Computed values

According to r2SCAN meta-GGA, AlAg (space group Pm) has a lattice constant a of 5.597 Å, a unit-cell parameter b of 2.935 Å and a length of lattice vector c of 8.002 Å.

According to r2SCAN meta-GGA, orthorhombic Cd8SSeTe6 (space group Pmm2, No. 25) has a mean atomic volume of 33 Å3/atom.

According to rev-vdW-DF2, SnCuO2 (space group Cm) has a lattice constant a of 5.873 Å, a unit-cell parameter b of 4.193 Å, a length of lattice vector c of 9.637 Å, a theoretical density of 6.028 g/cm3, a mean NN distance of 1.966 Å and a β angle of the conventional unit cell of 95.89 °.

At the HSE06@PBE level, SnHf2SiO8 (space group Imm2) shows a calculated VBM–CBM gap of 4.4 eV.

According to DFT (PBEsol), the neutral S self-interstitial in GaCuSTe (space group R3m) (28-site supercell) has a displacement d$_{max}$ of the most displaced host atom of 0.968 Å.

At the PBEsol+D3(BJ) level, an ultrathin sheet of TlLuAsCl (space group R3m) (1 ML) (remark: doubtful) shows a valence band maximum below the vacuum level of 5.1 eV.

At the DFT (PBE) level, the (10-10) surface of hexagonal ReB2 (space group P63/mmc) (10.1 Å film) shows a mean NN distance of 1.922 Å, a film thickness (nucleus to nucleus) of 8.106 Å and a separation of the closest pair of atoms of 1.724 Å.

At the DFT (PBEsol) level, N at the O position (next to 3 Ga) in AlGaO$_{3}$ (space group Cm) (8.33% N-doped) shows a calculated widest band gap in the vicinity of the Fermi level of 2.175 eV and a calculated E$_{gap}$ (HOMO-LUMO) of 0.772 eV. Experimentally, AlGaO3 (alloy, R-3c) has a band gap of 6.45 eV (film, XPS energy-loss onset).